At the MACE-MPA-0 (machine-learned potential) level, cubic perovskite AlGdO3 shows a mean atomic volume of 10.4 A^3/atom. In experiments on AlGdO3 (Pnma), the volume is 10.38 Å³/atom (295 K, diffraction).

At the PBE+U level, RbFeSe2O8 [P321] shows a mean atomic volume of 17.5 A^3/atom.

According to DFT (PBE), rhombohedral AgAsSe2 [R-3m] (pressurized to 0.5 GPa) has a mean atomic volume of 21.7 A^3/atom. In experiments on AgAsSe2 (R-3m) at ambient pressure, the volume is 22.54 Å³/atom (diffraction).

At the GFN1-xTB (tight binding) level, trigonal GaInN2 [P3m1] (-1.5% uniaxial strain parallel to [1-100]) shows a mean atomic volume of 14.9 A^3/atom.

At the GFN1-xTB (tight binding) level, trigonal GeSi3 [P3m1] (pressurized to 1 GPa) shows a mean atomic volume of 22.3 A^3/atom.

According to PET-MAD-S 1.6 (machine-learned potential), orthorhombic MoNbSi6W [Fmm2] (+0.8% (001) biaxial strain) has a mean atomic volume of 13.9 A^3/atom.

At the DFT (PBE) level, hexagonal Ge2Ni6Sn4Y [P6/mmm] shows a mean atomic volume of 15.9 A^3/atom.

According to DFT (PBEsol), Au2Ag3Zn3 [P4mm] has a mean atomic volume of 15.7 A^3/atom.

According to SevenNet-l3i5 (machine-learned potential), Sr2BiTaO6 [Pmm2] has a mean atomic volume of 17.1 A^3/atom.

At the DFT (PBE) level, HfZr2O6 [C2] (+1.2% uniaxial strain along [100]) shows a mean atomic volume of 25.4 A^3/atom.

According to MACE-MPA-0 (machine-learned potential), tetragonal As3GaInSc [I4mm] has a mean atomic volume of 22.6 A^3/atom.

At the DFT (PBE) level, rutile F2Zn (remark: doubtful) shows a mean atomic volume of 12.2 A^3/atom. In the lab, it shows a volume of 11.56 Å³/atom (diffraction).

According to DFT (PBEsol), Tl5Cl9 [R-3c] (at 6 GPa) has a mean atomic volume of 23.0 A^3/atom.

According to PBE+D3(BJ), hexagonal SSeW [P-6m2] has a mean atomic volume of 18.6 A^3/atom.

At the PBE+U level, orthorhombic Li2Na3O4V [Pmn21] shows a mean atomic volume of 12.4 A^3/atom.

At the DFT (r2SCAN) level, SnTe [P63/mmc] (started as wurtzite) shows a mean atomic volume of 40.4 A^3/atom. Experimentally, SnTe (Fm-3m) has a volume of 31.45 Å³/atom (diffraction).